Calculated properties

[optB86b-vdW] PbHfO2S (space group P4/mmm), at 6 GPa: electron effective mass m* = 0.17 m_0
[rev-vdW-DF2] monoclinic Cu3GeO4 (space group Cm, monoclinic), at 3 GPa: DOS within ~0.2 eV of EF = 0.597 states/eV per atom
[DFT (PBEsol)] tetragonal Co2SiGe (space group P4/mmm, tetragonal), +1% uniaxial strain along [110]: net magnetization = 0.29 Bohr magnetons per atom
[r2SCAN meta-GGA] rhombohedral TlBiS2 (space group R-3m, rhombohedral), at 2 GPa: cell volume per atom = 26.2 Å³/atom [experimental value: TlBiS2 (R-3m) at ambient pressure: volume = 26.59 Å³/atom (295 K, diffraction)]
[DFT (PBE)] Hf5NbCN5 (space group P3m1), at 8 GPa: DOS within ~0.4 eV of EF = 0.293 states/eV per atom
[CHGNet 0.3.0 (machine-learned potential)] monoclinic W3MoGe3Si5 (space group Cm, monoclinic), -0.8% uniaxial strain along [001]: strain-induced change in total energy = 0.246 meV atom⁻¹, axial stress under uniaxial loading (tensile positive) = -0.632 GPa
[WC] ThCr2Si2-type LaCo2Si2 (space group I4/mmm): DOS within ~0.2 eV of EF = 0.803 states/eV per atom
[DFT-LDA] trigonal InGaAs2 (space group P3m1, trigonal): heat of formation = -0.23 eV per atom
[optB86b-vdW] hexagonal LiAl3 (space group P63/mmc, hexagonal), on the lattice of LiZn3: computed VBM–CBM gap = 0.00 eV
[HSE06@PBE] tetragonal AlGaN2 (space group P4/mmm, tetragonal), -0.5% uniaxial strain along [110]: computed minimum vertical band gap = 3.466 eV
[DFT (PBEsol)] wurtzite MgO, -0.8% uniaxial strain along [1-100]: cell volume per atom = 11.8 Å³/atom [experimental value: unstrained MgO (Fm-3m): volume = 9.34 Å³/atom (296 K, diffraction)]
[vdW-DF-cx] monoclinic CoNi2GeSi2 (space group Pm, monoclinic): heat of formation = -0.38 eV per atom